[PBE+D3(BJ)] TaWSe4 (Pmmn), atomically thin sheet, layer count 1: calculated Eg = 0.0 eV
[PBE0] Ba2ZrSnO6 (P4/mmm): calculated Eg = 4.2 eV [lab value: BaZr0.5Sn0.5O3 (alloy, Pm-3m): band gap 4.2 eV (UV-vis diffuse reflectance at room temperature)]